First-principles data

cubic CdF2 by r2SCAN meta-GGA (remark: doubtful) => lattice thermal conductivity (κxx + κyy + κzz)/3 at 300 K 4.536 W m⁻¹ K⁻¹, orientation-averaged phonon thermal conductivity at 300 K for isotopically pure material 4.550 W m⁻¹ K⁻¹ [observed: thermal conductivity 4.4 W/(m K) (300 K, steady-state longitudinal heat flow)]
trigonal NaGeO6I in P312, -3% biaxial strain in (0001), no Poisson relaxation by r2SCAN meta-GGA => wavenumber of the lowest-lying optical phonon at the Brillouin zone centre (negative if imaginary) 165.7 cm⁻¹
orthorhombic WNbCSi in Pmm2 by PET-MAD-S 1.6 (machine-learned potential) => E_f -0.12 eV per atom
LaGaCO in R-3m by HSE06 hybrid DFT => wavenumber of the lowest-lying optical phonon at the Brillouin zone centre (negative if imaginary) 79.28 cm⁻¹
hexagonal BaLaGa4 in P6/mmm by r2SCAN meta-GGA => density of electronic states g(E) within roughly 0.2 eV on either side of the Fermi level 0.418 states/eV per atom, free-carrier plasma energy averaged over all directions 2.455 eV, ωp (basal plane) 2.978 eV, bare c-axis plasma frequency ωp,c 0.587 eV, ρ × λ (directional average) 40.08 10⁻¹⁶ Ω m², bulk resistivity × MFP, basal plane 27.34 10⁻¹⁶ Ω m²
cubic MgAg5 in F-43m by HISS (remark: without LO-TO splitting) => highest phonon wavenumber at q = 0 (without LO–TO splitting) 253 cm⁻¹
tetragonal Al5NP4 in I-4 by GGA-PBEsol => mean long-wavelength refractive index 2.912
tetragonal TaNb2C2 in P4/mbm by PET-OMat-S (machine-learned potential) => modulus of rigidity (Hill average) 113.7 GPa, isotropic Young's modulus in the Voigt–Reuss–Hill (VRH) scheme 296.3 GPa, C11 425.0 GPa, C12 205.8 GPa, C13 156.7 GPa, C33 379.6 GPa
rhombohedral Mg2RhAl3 in R-3m by rev-vdW-DF2 => density of electronic states g(E) within roughly 0.4 eV on either side of the Fermi level 0.348 states/eV per atom
PtS in P42/mmc, +0.75% shear strain between [110] and [001] by r2SCAN meta-GGA => computed lowest direct band-gap energy E_dir 0.694 eV [observed: unstrained PtS (P42/mmc): optical gap 0.8 eV (300 K, direct)]
orthorhombic NiSbAs in Pmn21 by HSE06 hybrid DFT => computed VBM–CBM gap 0.00 eV
Be2PN3 in Cmc21, +0.75% uniaxial strain along [001] by rMS-RPBEl => volume 8.0 Å^3/atom
tetragonal BeO in I4/m, ε_biax = +3% in the (001) plane by Tersoff (force field) => volume 9.8 Å^3/atom [observed: unstrained BeO (P63mc): volume 6.90 Å³/atom (diffraction)]
CsCl-type KH, +2.4% biaxial strain in (001), no Poisson relaxation by PBE0 => wavenumber of the lowest-lying optical phonon at the Brillouin zone centre (negative if imaginary) 342.5 cm⁻¹
TaRu5 in P-62m by rev-vdW-DF2 => density of electronic states g(E) within roughly 0.2 eV on either side of the Fermi level 1.044 states/eV per atom
trigonal LiYTe2 in P3m1 by v2-sregTM => reciprocal of the direction-averaged inverse hole effective mass 0.391 m0
cubic SbRh3 in Pm-3m, in the VRh3 lattice by r2SCAN meta-GGA => density of electronic states g(E) within roughly 0.2 eV on either side of the Fermi level 0.418 states/eV per atom, ⟨vF⟩ 4.269 10⁵ m/s, free-carrier plasma energy averaged over all directions 4.122 eV, ρ × λ (directional average) 14.81 10⁻¹⁶ Ω m²
YLuNb2O8 in I-4 by SevenNet-l3i5 (machine-learned potential) (remark: doubtful: the cell and its end members may not have kept one structure) => energy of mixing ΔE_mix (reference states: YNbO4 and LuNbO4, both in space group I41/a) 2.215 meV atom⁻¹
rhombohedral Ga2Al3PBi4 in R3m, in the Ga2Al3PSb4 lattice by PET-OMat-S (machine-learned potential) (remark: without LO-TO splitting) => highest phonon wavenumber at q = 0 (without LO–TO splitting) 435 cm⁻¹
W2Se3Te in Imm2 by r²SCAN+rVV10 => volume 22.0 Å^3/atom
trigonal Cs2AgRhCl6 in P-3m1 by r²SCAN+D3(BJ)+SOC => reciprocal of the direction-averaged inverse hole effective mass 3.157 m0
HfTiZnIn in P4mm, +2.4% biaxial strain in the (001) plane, other dimensions held by DFT-LDA => density of electronic states g(E) within roughly 0.2 eV on either side of the Fermi level 1.005 states/eV per atom, ⟨vF⟩ 2.410 10⁵ m/s, total energy per atom referenced to zero strain 15.14 meV atom⁻¹, half-trace of the in-plane stress tensor (compression negative) 5.779 GPa
rhombohedral As2Te3, uniaxial [0001] strain of -3% by HSE06+D3(BJ) => volume 25.6 Å^3/atom [observed: unstrained As2Te3 (C2/m): volume 28.25 Å³/atom (diffraction)]
tetragonal NbZrTa2Ge2 in I4mm by r2SCAN meta-GGA => density of electronic states g(E) within roughly 0.2 eV on either side of the Fermi level 0.328 states/eV per atom
orthorhombic Ag2GeTe3 in Imm2 by PET-OMat-S (machine-learned potential) (remark: without LO-TO splitting) => highest phonon wavenumber at q = 0 (without LO–TO splitting) 209 cm⁻¹
tetragonal GaAlNP in P-4m2 by GGA-PBEsol => E_f -0.50 eV per atom
tetragonal Nb4GaSi in I422, in the Zr4GaSi lattice by MS2 => density of electronic states g(E) within roughly 0.2 eV on either side of the Fermi level 0.789 states/eV per atom
tetragonal HfV5Sn2 in P-4m2 by GGA-PBEsol => density of electronic states g(E) within roughly 0.2 eV on either side of the Fermi level 1.250 states/eV per atom
monoclinic Sc2GaN3 in C2/c by PET-OMat-S+D3(BJ) (machine-learned potential) => volume 10.8 Å^3/atom
monoclinic CsKPb2O3 in C2 by HSE06 hybrid DFT => average electron effective mass 0.57 m0
Al2B in P63/mmc, on the lattice of Al2C by GGA-PBEsol => density of electronic states g(E) within roughly 0.2 eV on either side of the Fermi level 0.310 states/eV per atom
PbHg3S2Te2 in Amm2 by LAK => computed lowest direct band-gap energy E_dir 0.836 eV